Simulation summary

Crystal  Space group  Case  Method  Remark  Result  observed
Ge2Te  Cmcm  -  mBEEF  -  D(E) averaged from about 0.2 eV below to about 0.2 eV above EF 0.101 states/eV per atom  -
CaAu4Ag2  I4/mmm  -  WC  -  D(E) averaged from about 0.2 eV below to about 0.2 eV above EF 0.315 states/eV per atom  -
Mg7Li  P-6m2  -  r²SCAN  -  D(E) averaged from about 0.2 eV below to about 0.2 eV above EF 0.335 states/eV per atom  -
BaYTi2O6  P4/mmm  -  TASK  -  D(E) averaged from about 0.2 eV below to about 0.2 eV above EF 0.265 states/eV per atom  -
Cu  Fm-3m  -  r²SCAN  -  D(E) averaged from about 0.2 eV below to about 0.2 eV above EF 0.282 states/eV per atom; mean Fermi velocity ⟨vF⟩ 11.53 10⁵ m/s; Hill-averaged shear modulus GH 57.29 GPa; Hill-averaged Young's modulus 153.9 GPa; elastic constant C11 200.9 GPa; elastic constant C12 144.5 GPa  shear modulus 44.1 GPa (polycrystal, 298 K, annealed), Young's modulus 117 GPa (fcc), C11 170.2 GPa (single crystal), C12 121.4 GPa (single crystal, 300 K)
Ca2RuIrO6  C2/m  -  WC  -  D(E) averaged from about 0.2 eV below to about 0.2 eV above EF 0.637 states/eV per atom; near-EF spin polarization -6.99 %; largest atomic spin magnetic moment 1.021 μB  -
Ca8Pt  Fm-3m  keeping the Ca8Co lattice  SG4  doubtful  D(E) averaged from about 0.2 eV below to about 0.2 eV above EF 0.933 states/eV per atom  -
Ca2LaPt2PdGe3  Amm2  keeping the Ca2LaPt2PdSn3 lattice  HSE  -  D(E) averaged from about 0.2 eV below to about 0.2 eV above EF 0.430 states/eV per atom  -
InGa2BSb4  R3m  at 4 gigapascals  r²SCAN  -  D(E) averaged from about 0.2 eV below to about 0.2 eV above EF 0.060 states/eV per atom  -
BaAlO3  Pm-3m  -  r²SCAN  -  D(E) averaged from about 0.2 eV below to about 0.2 eV above EF 0.972 states/eV per atom; Hill-averaged shear modulus GH 65.26 GPa; Hill-averaged Young's modulus 171.7 GPa; elastic constant C11 224.0 GPa; elastic constant C12 120.2 GPa; elastic constant C44 76.07 GPa  -
LaNiRhSn2  P4/nmm  (001) biaxial strain, ε∥ = -4.5%, ε⊥ = 0  GGA-PBEsol  doubtful  D(E) averaged from about 0.2 eV below to about 0.2 eV above EF 0.485 states/eV per atom  -
Pb3Ge2Sn  I-4m2  -1.5% biaxial strain in the (001) plane  HSE  -  D(E) averaged from about 0.2 eV below to about 0.2 eV above EF 0.193 states/eV per atom  -
Ru6PtNi2  P-3m1  at 1.5 gigapascals  r²SCAN  -  D(E) averaged from about 0.2 eV below to about 0.2 eV above EF 1.220 states/eV per atom  -
CuSi  Immm  -  DFT-LDA  -  D(E) averaged from about 0.2 eV below to about 0.2 eV above EF 0.250 states/eV per atom; mean Fermi velocity ⟨vF⟩ 8.502 10⁵ m/s  -
Ti2PdCuGa4  Amm2  -  r²SCAN  -  D(E) averaged from about 0.2 eV below to about 0.2 eV above EF 0.517 states/eV per atom  -
CaAuGa6  P4/mmm  ε_biax = +3% in the (001) plane  MS-PBEl  doubtful: the k-mesh, or the interpolation on it, may be too coarse  D(E) averaged from about 0.2 eV below to about 0.2 eV above EF 0.307 states/eV per atom  -